{"compound": "Y4RhSn8", "space_group": "Pmm2", "method": "r²SCAN", "DOS at the Fermi level (SOC included) [per eV per atom]": 0.42}
{"compound": "Cr3 Mn1 Nb2", "space_group": "No. 166", "method": "r²SCAN", "net magnetic moment μ [μB/atom]": 0.45}
{"compound": "Ir1 La1 Zn2", "space_group": "No. 63", "method": "r²SCAN", "computed band-gap energy [eV]": 0.00}
{"compound": "Ge1 O6 Sr2 Zr1", "space_group": "No. 225", "method": "r2SCAN + SOC", "conduction-band spin-splitting constant α [eV Å]": 0.00}
{"compound": "In4 La1 Ni1", "space_group": "No. 51", "method": "r²SCAN", "5s orbital population per In atom (occupied states)": 1.1, "occupied In 5s band centre relative to EF [eV]": -5.85, "5p orbital population per In atom (occupied states)": 2.0, "occupied In 5p band centre relative to EF [eV]": -3.40}
{"compound": "B2 Pt3 Rh3", "space_group": "No. 63", "method": "r²SCAN", "ΔEf [eV/atom]": -0.23}
{"compound": "Ge2 Nb1 Ta1 Zr2", "space_group": "No. 71", "method": "r²SCAN", "minimum Ta–Nb interatomic distance [angstrom]": 2.74, "minimum Ta–Ge interatomic distance [angstrom]": 2.78, "minimum Zr–Ge interatomic distance [angstrom]": 2.81}
{"compound": "Au1 Ba1 Sc1", "space_group": "No. 129", "method": "r²SCAN", "minimum Sc–Au interatomic distance [angstrom]": 2.80, "minimum Ba–Au interatomic distance [angstrom]": 3.40}
{"compound": "Ag4OF3", "space_group": "C2/m", "method": "HSE06", "computed band-gap energy [eV]": 0.00}
{"compound": "Mo1 Nb2 Rh9", "space_group": "No. 123", "method": "r²SCAN", "worst-axis resistivity scaling figure of merit ρ0 × λ [×10⁻¹⁶ Ω m²]": 12.0}
{"compound": "V3PtB4", "space_group": "Pmmm", "method": "r²SCAN", "DOS at the Fermi level (SOC included) [per eV per atom]": 0.63, "cohesive energy Ec including the spin-orbit interaction [eV/atom]": 6.21}
{"compound": "B2 Hf1 Nb2 Ru5", "space_group": "No. 65", "method": "r²SCAN", "computed band-gap energy [eV]": 0.00}
{"compound": "Ge2VO6", "space_group": "P21/c", "method": "r2SCAN+U", "net magnetic moment μ [μB/atom]": 0.11}
{"compound": "Cu2 Mg1 Zn2", "space_group": "No. 166", "method": "r²SCAN", "real part of the dielectric function at 633 nm": -1.1, "optical dielectric constant (imaginary part, 633 nm)": 16}
{"compound": "Zr2IrPt5", "space_group": "Pbam", "method": "r²SCAN", "reflectance at a wavelength of 450 nm [%]": 58, "reflectance at a wavelength of 550 nm [%]": 53, "reflectance at a wavelength of 633 nm [%]": 53, "reflectance at a wavelength of 650 nm [%]": 54}
{"compound": "Li2AgUBr8", "space_group": "P-1", "method": "r2SCAN+U", "me* [m_0]": 8.70}
{"compound": "Mg2 Na2 O6 W1", "space_group": "No. 12", "method": "r²SCAN", "energy separation between the two highest valence bands [eV]": 0.19}
{"compound": "ordered W0.25Mo0.75", "space_group": "No. 63", "method": "r²SCAN", "interband part of Im ε(ω) at a photon energy of 3 eV": 24, "interband part of Im ε(ω) at a photon energy of 5 eV": 26}
{"compound": "cubic strontium zirconate", "experiment": "SrZrO3 (orthorhombic perovskite, Pnma): formation enthalpy = -1768 kJ/mol (powder, 298.15 K, emf third-law analysis combined with binary oxide data)", "method": "r²SCAN", "ΔEf [eV/atom]": -3.54}
{"compound": "C3H12BiCl3N6S3", "space_group": "No. 9", "method": "r2SCAN+rVV10", "average volume of bismuth atoms by Bader partitioning [Å³]": 21.5, "average volume of carbon atoms by Bader partitioning [Å³]": 6.1, "average volume of nitrogen atoms by Bader partitioning [Å³]": 16.1, "average volume of hydrogen atoms by Bader partitioning [Å³]": 3.2, "average volume of sulfur atoms by Bader partitioning [Å³]": 29.6, "average volume of chlorine atoms by Bader partitioning [Å³]": 33.2}
{"compound": "Cd1 K2 O7 P2", "space_group": "No. 15", "method": "r²SCAN", "Vzz(P) [×10²¹ V/m²]": 6.57, "ηQ(P)": 0.15}
{"compound": "stannite copper cadmium tin selenide", "space_group": "No. 121", "method": "r²SCAN", "solar absorptance of an opaque sample [%]": 71, "T_lum (film thickness 10 nm) [%]": 61, "hyperbolic bandwidth [eV]": 0.00, "⟨ε2^inter⟩ (800–2500 nm)": 5.2}
{"compound": "Al1 In1 La2 O6", "space_group": "No. 14", "method": "r²SCAN", "bulk-to-shear modulus ratio": 2.11, "vl [km s⁻¹]": 6.42, "transverse speed of sound [km s⁻¹]": 3.46, "mean sound velocity vm [km s⁻¹]": 3.86, "Debye temperature [K]": 495, "κL,min [W/m-K]": 1.4}
{"compound": "thortveitite-type calcium pyroarsenate", "space_group": "No. 12", "method": "r²SCAN", "elastic stiffness C44 [GPa]": 54.8, "elastic stiffness C55 [GPa]": 54.3, "elastic stiffness C66 [GPa]": 37.0, "elastic stiffness C15 [GPa]": -14.0, "elastic stiffness C25 [GPa]": 25.1, "elastic stiffness C35 [GPa]": 9.2}